First-principles data

zinc-blende Si0.5Ge0.5 was studied in HSE03, where its calculated widest gap in the density of states around E_F equals 1.048 eV and its calculated HOMO-LUMO gap equals 1.048 eV. As measured, Si0.5Ge0.5 (alloy, amorphous) has an optical gap of 1.43 eV (film, hydrogenated a-Si,Ge:H, about 50 at.% Ge, magnetron sputtered, Tauc plot).
Within HISS, the Br_Cl defect in ThSe2Cl2 in C2/m, #12 (1 in 12) is found to have a calculated widest gap in the density of states around E_F of 2.398 eV and a calculated HOMO-LUMO gap of 2.398 eV.
Within HSEsol, the Pb_Sn defect in SnMgP2O8 in C2/m, #12 (1 in 4) is found to have a calculated widest gap in the density of states around E_F of 3.402 eV and a calculated HOMO-LUMO gap of 3.402 eV.
Within r2SCAN, the Cu_Mg defect in Mg2SrF6 in P-31m, #162 (1 in 6) (remark: doubtful) is found to have a calculated widest gap in the density of states around E_F of 3.744 eV.
The Cd_Ge defect in alpha-quartz GeO2 (11.1% Cd) was studied in CAM-B3LYP (remark: doubtful), where its calculated widest gap in the density of states around E_F equals 3.855 eV. In the lab, undoped GeO2 (hexagonal, quartz type, P3121) shows a band gap of 6.6 eV.
Within PBEsol+D3, the neutral Va_Al defect (site 1 of 4) in Al4Ga3P6As in Cm, #8 (28-atom cell) is found to have a calculated widest gap in the density of states around E_F of 1.188 eV and a calculated HOMO-LUMO gap of 0.000 eV.
Within HSE06, Sc2MnNiO6 in P21/c (remark: not the ground state) is found to have a calculated widest gap in the density of states around E_F of 3.076 eV, a calculated HOMO-LUMO gap of 3.076 eV and a highest spin magnetic moment among all atomic sites of 3.005 Bohr magnetons.
Pb substituting for As (site 2 of 2) in Cs2As3 in Fmmm (1 in 18) was studied in DD-RSH-CAM, where its calculated widest gap in the density of states around E_F equals 0.905 eV, its calculated HOMO-LUMO gap equals 0.905 eV, its net spin magnetic moment per cell equals 1 Bohr magnetons and its highest spin magnetic moment among all atomic sites equals 0.158 Bohr magnetons.
Within PBEsol, Sc2Se2Te in Immm, #71 is found to have a calculated widest gap in the density of states around E_F of 0.407 eV and a calculated HOMO-LUMO gap of 0.407 eV.
Sr3Sb2S4Te2 in R-3m, #166 was studied in HSE06+D3(BJ), where its calculated widest gap in the density of states around E_F equals 1.265 eV and its calculated HOMO-LUMO gap equals 1.265 eV.
The neutral Va_Y defect in GaYF6 in Fm-3m, #225 (32-atom cell) was studied in LDA, where its calculated widest gap in the density of states around E_F equals 6.218 eV and its calculated HOMO-LUMO gap equals 0.000 eV.
Within DD-PBE0, the neutral Va_H defect in HNiOF in R3m, #160 (28-atom cell) (remark: doubtful) is found to have a calculated widest gap in the density of states around E_F of 3.049 eV.
Within M05, ordered AlAs0.75Sb0.25 in I-42m, #121 is found to have a calculated widest gap in the density of states around E_F of 2.624 eV and a calculated HOMO-LUMO gap of 2.624 eV.
ordered GaP0.125As0.875 in Cmm2, #35 was studied in CAM-B3LYP, where its calculated widest gap in the density of states around E_F equals 3.751 eV and its calculated HOMO-LUMO gap equals 3.751 eV.
Within PBEsol, the Sn_Ga defect (next to 3 As and 1 Se) in Ga5As3Se3 in Pmm2, #25 (1 in 30) is found to have a calculated widest gap in the density of states around E_F of 0.291 eV and a calculated HOMO-LUMO gap of 0.000 eV. Measurements on undoped Ga2.5As1.5Se1.5 (alloy, sphalerite, F-43m) find a band gap of 1.6 eV (conductivity and Hall vs temperature).
Si substituting for Ga (site 1 of 5) in Ga5Al3P3As5 in P3m1 (1 in 15) was studied in HSE06 (remark: doubtful), where its calculated widest gap in the density of states around E_F equals 1.159 eV, its net spin magnetic moment per cell equals 0.500 Bohr magnetons and its highest spin magnetic moment among all atomic sites equals 0.041 Bohr magnetons.
Within r2SCAN+D3(BJ), Bi3Sb3Se2Te7 in P3m1, #156 is found to have a calculated widest gap in the density of states around E_F of 0.349 eV and a calculated HOMO-LUMO gap of 0.349 eV.
The B_N defect in CN in Pnnm, #58 (1 in 16) was studied in HSE06, where its calculated widest gap in the density of states around E_F equals 2.566 eV and its calculated HOMO-LUMO gap equals 2.566 eV.
Within GW (G₀W₀@r2SCAN), the neutral P_As defect in ordered GaP0.2As0.4Sb0.4 in I-4m2, #119 (30-atom cell) is found to have a calculated widest gap in the density of states around E_F of 0.943 eV and a calculated HOMO-LUMO gap of 0.943 eV.
rhombohedral AlLaO3 in R-3c, #167 was studied in WC, where its calculated widest gap in the density of states around E_F equals 3.781 eV and its calculated HOMO-LUMO gap equals 3.781 eV. In experiments on AlLaO3 (R-3c), the band gap is 5.6 eV (single crystal, optical measurement).
The Ga_Al defect (site 2 of 5) in Al5InP2Sb4 in Cm, #8 (10% Ga) was studied in HSE06, where its calculated widest gap in the density of states around E_F equals 0.736 eV and its calculated HOMO-LUMO gap equals 0.736 eV.
The neutral As_P defect (next to 3 Al and 1 In) in Al2InP2As in Cm, #8 (36-atom cell) was studied in sX-LDA, where its calculated widest gap in the density of states around E_F equals 1.820 eV and its calculated HOMO-LUMO gap equals 1.820 eV.
Within QSGW, Se substituting for P in Zn2PN3 in Cmc21 (1 in 6) is found to have a calculated widest gap in the density of states around E_F of 2.154 eV and a calculated HOMO-LUMO gap of 2.154 eV. As measured, Zn2PN3 (Cmc21) has an optical gap of 3.7 eV (at an unstated temperature, by diffuse reflectance spectroscopy, on a powder).
CuSiO3 in P2_1/m, #11 was studied in r2SCAN+rVV10 (remark: not the ground state), where its calculated widest gap in the density of states around E_F equals 1.445 eV and its calculated HOMO-LUMO gap equals 1.313 eV. Measurements on CuSiO3 (dehydrated dioptase, R-3) find a band gap of 3.52 eV (powder, 300 K, UV-VIS reflectance).